CaCd7Zn8Te12Se4 [P1, triclinic] (without spin polarization) was studied in HSEsol, where its density equals 5.59 g/cc.
Within r2SCAN, FeSi4P4 [P1, triclinic] (temperature: 300) is found to have a LTC in the direction of easiest heat flow at room temperature from the phonon Boltzmann equation at the r2SCAN level of 48.70 W/(m K), a Tr(κL)/3 of the isotopically pure material at room temperature (BTE, r2SCAN functional) of 44.88 W/(m K), a 4ph scattering rate Γ_4ph normalised by the total rate for heat-carrying modes at room temperature (BTE with r2SCAN force constants) of 2.6 %, a mean free path above which phonons carry half of the heat at room temperature (Boltzmann transport, r²SCAN) of 153.3 nm, a lattice thermal conductivity along the a axis at room temperature from the Boltzmann transport equation with r2SCAN of 45.38 W/(m K) and a r2SCAN lattice thermal conductivity κL in the b direction at room temperature from the phonon Boltzmann equation of 44.15 W/(m K).
Within r2SCAN+D4, GeSiTe3 [P-31m] is found to have an E_form of -0.06 eV per atom.
Within r2SCAN, a neutral O vacancy (V(O)) in Y2FeCrO6 [P2_1/c, monoclinic] (O-rich) is found to have a formation enthalpy of 5.06 eV.
LiGeTe2 [P-1, triclinic] was studied in HSE06, where its calculated minimum direct band gap equals 1.23 eV.
The (010) surface of wolframite-type MgWO4 [P2/c, monoclinic] (atoms: as cut, against: InP) was studied in r2SCAN+U, where its semilocal IP equals 6.38 eV and its semilocal EA equals 2.44 eV.
MgP4 [P2_1/c, monoclinic] was studied in r2SCAN+rVV10, where its mean atomic volume equals 19.5 Å^3/atom. Experiment gives it a volume of 19.46 Å³/atom (diffraction).
Within r2SCAN, the (001) surface of ThCr2Ge2C [P4/mmm, tetragonal] is found to have a work function of 2.64 eV.
Within RPA, on RPBE's structures, the (0001) surface of Ba2LaPd9 [R-3m, rhombohedral] is found to have a ΔE_ads of OH at the RPA level of -0.67 eV.
Within r2SCAN+rVV10, CdIn2S4 [Fd-3m] is found to have a density of 4.86 g/cc, an E_hull (compound itself excluded from the hull) of -43 meV per atom and a cohesive energy (E_coh) of 3.51 eV per atom. Experimentally, it has a density of 4.934 g/cm³ (spinel, X-ray density).
Within r2SCAN, the (112) surface of Sr2SnBi2 [Immm, orthorhombic] is found to have a surface energy of 0.46 J/m2.
SrZnF4 [I41/a] was studied in HSE06, where its mean atomic volume equals 14.7 Å^3/atom. Experiment gives it a volume of 14.42 Å³/atom (diffraction).
A Co interstitial defect (Co(i)) in SnTaO3 [C2, monoclinic] was studied in the study of a defect (r2SCAN, against HSE06's band edges), where its E_f(defect) at EF = (EV + EC)/2 for the most favorable chemical potentials equals -0.44 eV and its interstitial formation energy at mid-gap (elemental reference) equals -0.44 eV.
beta-SrCN2 was studied in HSE06, where its calculated bandgap equals 4.43 eV.
Pt8Ga7Sn8Sb [F-43m, cubic] was studied in r2SCAN, harmonic, where its r2SCAN frequency of the lowest optical mode at Γ (negative values denote imaginary frequencies) equals 44 cm⁻¹, its highest optical phonon frequency at the Gamma point calculated with r2SCAN without LO/TO splitting equals 187 cm⁻¹, its minimum r2SCAN phonon frequency at cell-doubling zone-boundary points (negative if imaginary) equals 34 cm⁻¹, its wavenumber of the largest imaginary mode at the r²SCAN level (written as negative, 0 if absent) equals 0 cm⁻¹, its ω_max (r2SCAN) equals 187 cm⁻¹ and its r²SCAN mean phonon frequency equals 122 cm⁻¹.
PrZnAsO [P4/nmm, tetragonal] was studied in HSE06 (remark: 4f levels left out), where its calculated bandgap equals 1.51 eV. Experiment gives PrZnAsO (P4/nmm) a band gap of 1.9 eV (optical).
Sr22Nb10O47 [P1, triclinic] was studied in r2SCAN, where its compression modulus equals 73 GPa.
Within DD-RSH-CAM with spin-orbit coupling, Mg5CdS6 [C2/m, monoclinic] is found to have a calculated bandgap of 3.70 eV.
Fe4Co5 [I4/mmm] was studied in PBEsol, where its compression modulus equals 222 GPa.
HfZrNiP [P2_1/m, monoclinic] was studied in r2SCAN, where its modulus of elasticity in shear equals 100 GPa and its E-modulus equals 250 GPa.
Within r2SCAN, against HSE06's band edges, a substitutional Ga impurity at the Ge site (Ga(Ge)) in Ca2Ge7O16 [P-4b2, tetragonal] is found to have a depth of the defect's deepest level from the nearer band edge of 1.60 eV and a defect acceptor level above the valence band edge of 1.60 eV.
Pb7BeGa16Te16Se16 [P1, triclinic] was studied in HSEsol, where its E_form equals -0.52 eV per atom.
Zn5Te4Se [Imm2] was studied in r2SCAN+rVV10, where its hydrogenic donor ionization energy ED equals 16.2 meV, its effective Bohr radius of a hydrogenic donor equals 43.4 angstrom and its static dielectric constant for point-charge screening equals 10.3.
Within r2SCAN, AcS [Fm-3m, cubic] is found to have an E_form of -2.30 eV per atom.